{"compound": "Sn2GeSiO8", "space_group": "I-4", "method": "revTPSS", "remark": "doubtful: it includes the strain energy of another functional's geometry", "formation energy from the elements [eV atom⁻¹]": -1.87}
{"compound": "Ga2NP", "space_group": "P3m1", "method": "DFT (PBE)", "length of lattice vector a [Å]": 3.558, "cell parameter along the c axis [Å]": 17.63, "density ρ [g/cm³]": 4.752, "mean nearest-neighbor separation [Å]": 2.099, "shortest bond length from N to its first coordination sphere [Å]": 1.965, "largest N–ligand distance in the first coordination shell [Å]": 2.127}
{"compound": "B2FeZr2", "space_group": "P4/mbm", "method": "DFT (PBE)", "length of lattice vector a [Å]": 6.072, "cell parameter along the c axis [Å]": 3.444, "density ρ [g/cm³]": 6.797, "mean nearest-neighbor separation [Å]": 2.223, "shortest bond length from Zr to its first coordination sphere [Å]": 2.499, "largest Zr–ligand distance in the first coordination shell [Å]": 2.504}
{"compound": "B3 AlSb", "method": "WC", "formation energy from the elements [eV atom⁻¹]": -0.14, "measured": "formation enthalpy = -50.2 kJ/mol"}
{"compound": "TaNbCo6", "space_group": "P4/mmm", "system": "+1.2% biaxial strain in the (100) plane", "method": "DFT (PBE)", "density of electronic states g(E) within roughly 0.2 eV on either side of the Fermi level [states/eV per atom]": 1.055, "E_strain [meV/atom]": 3.884, "⟨σ_∥⟩ (tension positive) [GPa]": 4.326}
{"compound": "BiClTe", "space_group": "P6_3mc", "method": "r²SCAN+D3(BJ)", "formation energy from the elements [eV atom⁻¹]": -0.71, "measured": "formation enthalpy = -165.2 kJ/mol (298 K, from decomposition vapour pressure data)"}
{"compound": "ordered Ge0.25Si0.75", "space_group": "Pmn2_1", "system": "-1.5% biaxial strain in the (001) plane", "method": "MACE-MPA-0 (machine-learned potential)", "E_strain [meV/atom]": 3.673, "⟨σ_∥⟩ (tension positive) [GPa]": -1.875}
{"compound": "fcc Al", "method": "SevenNet-l3i5 (machine-learned potential)", "volume [Å³ per atom]": 16.5, "measured": "volume = 16.60 Å³/atom (diffraction)"}
{"compound": "Ag2Au2SSe", "space_group": "Amm2", "method": "DFT (PBE)", "length of lattice vector a [Å]": 7.919, "cell parameter along the b axis [Å]": 4.541, "cell parameter along the c axis [Å]": 7.930, "density ρ [g/cm³]": 8.394, "mean nearest-neighbor separation [Å]": 2.453}
{"compound": "O8ScTa2Y", "space_group": "P2", "system": "-0.8% biaxial strain in the (001) plane", "method": "SevenNet-l3i5 (machine-learned potential)", "E_strain [meV/atom]": 1.260, "⟨σ_∥⟩ (tension positive) [GPa]": -2.024}
{"compound": "marcasite-type P2Ru", "space_group": "Pnnm", "method": "DFT (PBEsol)", "length of lattice vector a [Å]": 5.102, "cell parameter along the b axis [Å]": 5.869, "cell parameter along the c axis [Å]": 2.862, "density ρ [g/cm³]": 6.318, "mean nearest-neighbor separation [Å]": 2.270, "measured": "a = 5.117, b = 5.891, c = 2.871 Å (diffraction, on the paper's own axes), density = 6.26 g/cm³ (loellingite, 298 K)"}
{"compound": "Br2ClCsPb", "space_group": "P4/mmm", "system": "+1% biaxial strain in the (110) plane", "method": "AM05", "volume [Å³ per atom]": 39.8}
{"compound": "cubic antiperovskite Ca3NSb", "system": "+2% uniaxial strain along [110]", "method": "DFT (PBEsol)", "E_strain [meV/atom]": 3.307, "uniaxial normal stress (compression negative) [GPa]": 2.363}
{"compound": "CaF2-type NiSi2", "method": "r²SCAN+rVV10", "density of electronic states g(E) within roughly 0.2 eV on either side of the Fermi level [states/eV per atom]": 0.271, "average electron speed at the Fermi level [10⁵ m/s]": 6.701}
{"compound": "PtSi", "space_group": "Pm-3m", "method": "DFT (PBEsol)", "density of electronic states g(E) within roughly 0.2 eV on either side of the Fermi level [states/eV per atom]": 0.327, "average electron speed at the Fermi level [10⁵ m/s]": 9.724, "energy relative to the Pnma phase [meV/atom]": 446.4}
{"compound": "Br5Ge2K", "space_group": "I4/mcm", "method": "DFT (PBE)", "hole effective mass m_h* harmonically averaged over directions [m0]": 2.146}
{"compound": "CdSSeSn", "space_group": "P4/mmm", "method": "MACE-MPA-0 (machine-learned potential)", "remark": "without LO-TO splitting", "ω_max(Γ) [cm⁻¹]": 143}
{"compound": "InSb3Se2Te4", "space_group": "R3m", "method": "DFT (LDA)", "formation energy from the elements [eV atom⁻¹]": -0.20}
{"compound": "ordered GaSe0.5S0.5", "space_group": "P-6m2", "system": "at 1 GPa", "method": "r²SCAN+rVV10", "calculated lowest direct bandgap [eV]": 1.652}
{"compound": "hexagonal diamond Si", "system": "+2.4% biaxial strain in the (0001) plane", "method": "SCC-DFTB (tight binding)", "remark": "without LO-TO splitting", "ω_max(Γ) [cm⁻¹]": 499, "measured": "unstrained Si (4-layer polytype, P63/mmc): highest zone-centre phonon = 516 cm⁻¹ (powder, Raman at room temperature)"}
{"compound": "AuPt", "space_group": "R-3m", "method": "EAM (force field)", "volume [Å³ per atom]": 16.0}
{"compound": "rutile GeO2", "space_group": "P4_2/mnm", "method": "PBE0", "calculated energy gap [eV]": 4.27, "measured": "band gap = 4.68 eV (rutile, 10 K, optical absorption)"}
{"compound": "Co6InN2Sc", "space_group": "P4/mmm", "method": "PET-OMat-S (machine-learned potential)", "formation energy from the elements [eV atom⁻¹]": -0.19}
{"compound": "CoNiSi4", "space_group": "R-3m", "system": "-0.8% biaxial strain in the (0001) plane", "method": "DFT (PBEsol)", "volume [Å³ per atom]": 12.5}